Simulation summary

[DD-RSH-CAM] tetragonal CaRbSb (space group P4/nmm, tetragonal): calculated band gap = 2.36 eV
[r²SCAN+SOC] hexagonal Sn2Mg (space group P-62m, hexagonal): mean atomic volume = 25.0 Å³ per atom
[r2SCAN] tetragonal SnGaV4 (space group P4/mmm, tetragonal): min. optical phonon freq. at Γ (imag. as negative) = 118.8 1/cm
[MACE-MPA-0 (machine-learned potential)] tetragonal PdMo8 (space group I4/mmm, tetragonal), at the lattice parameters of Nb8Pd: min. optical phonon freq. at Γ (imag. as negative) = -41.32 1/cm
[r2SCAN] cubic vanadium (space group Im-3m, cubic) (remark: doubtful): intrinsic resistivity at 300 K = 30.6 μΩ·cm [observed: resistivity = 20 μΩ cm (bcc, 300 K)]
[r2SCAN] KIF2 (space group P63/mmc), -3% biaxial strain in the (10-10) plane: min. optical phonon freq. at Γ (imag. as negative) = -38.95 1/cm
[r2SCAN] monoclinic Cd2Sn2As2BiSb (space group C2, monoclinic), ε_[100] = -1.2%, uniaxial: strain energy per atom = 0.635 meV/atom, σ (uniaxial, tension positive) = -0.517 GPa
[vdW-DF-cx] rhombohedral In2Mg (space group R32, rhombohedral): ΔHf = -0.05 eV atom⁻¹
[r²SCAN+rVV10] tetragonal Ru2GeGa (space group P4/mmm, tetragonal): mean atomic volume = 13.4 Å³ per atom
[MS-B86bl] hexagonal Al3Ni2Sr (space group P6/mmm, hexagonal): mean atomic volume = 17.5 Å³ per atom
[mBEEF] Ag2In (space group Pmmn): mean atomic volume = 19.1 Å³ per atom
[r2SCAN] monoclinic CdCu2SiS2Te2 (space group C2, monoclinic), ε_[001] = +2%, uniaxial: strain energy per atom = 1.413 meV/atom, σ (uniaxial, tension positive) = 0.993 GPa
[MACE-MPA-0 (machine-learned potential)] rhombohedral AcCsTeSe (space group R3m, rhombohedral), ε_[11-20] = +1%, uniaxial: mean atomic volume = 43.9 Å³ per atom
[r2SCAN] rhombohedral AgMgCl3 (space group R-3, rhombohedral), ε_biax = +3% in the (0001) plane (remark: doubtful: the cell's symmetry or starting geometry may have kept it from a lower structure): strain energy per atom = 9.133 meV/atom, half-trace of the in-plane stress tensor (compression negative) = 1.209 GPa
[PBEsol] Cd6STe5 (space group C222): mean atomic volume = 32.4 Å³ per atom
[mTASK] GaAlN2 (space group I-42d), -2.25% biaxial strain in the (001) plane, other dimensions held: calculated Eg (direct) = 4.542 eV
[r²SCAN+D3(BJ)] berndtite (tin disulfide) (space group P-3m1, trigonal), ε_[1-100] = -3%, uniaxial: min. optical phonon freq. at Γ (imag. as negative) = 203.5 1/cm, directionally averaged lattice thermal conductivity κL at 300 K = 12.92 W/m·K, phonon thermal conductivity κph in the plane normal to c at 300 K = 18.13 W/m·K, isotopically pure lattice thermal conductivity κ_pure at 300 K, averaged over x, y and z = 13.25 W/m·K [observed: SnS2 (P-3m1): thermal conductivity = 3.45 W/(m K) (nanostructure, 16 nm, in the basal plane, 295 K, microfabricated thermoelectric measurement platform)]
[MS-PBEl] trigonal Al3CuNiCo (space group P3m1, trigonal), ε_biax = +0.8% in the (11-20) plane: near-Fermi-level density of states (DOS, window half-width ≈ 0.2 eV) = 0.409 states/eV per atom
[r2SCAN] monoclinic Ti4CO (space group P2/m, monoclinic): min. optical phonon freq. at Γ (imag. as negative) = 171.9 1/cm
[LDA] tetragonal Ga2CuIr2CoTi2 (space group P-4m2, tetragonal): net spin moment = 0.15 Bohr magnetons per atom
[vdW-DF-cx] trigonal Nb2HfTe6 (space group P-31m, trigonal): mean atomic volume = 26.5 Å³ per atom
[PBEsol] trigonal NbTaCN (space group P-3m1, trigonal), at the lattice parameters of TaMoCN: intrinsic resistivity at 300 K = 31.5 μΩ·cm
[HSE06] tetragonal platinum monoboride (space group P4/nmm, tetragonal): near-Fermi-level density of states (DOS, window half-width ≈ 0.2 eV) = 0.279 states/eV per atom
[HSE03] MgMnNi4Au2N2 (space group I4/mmm), -2% biaxial strain in the (100) plane (remark: not the ground state; doubtful): mean atomic volume = 11.8 Å³ per atom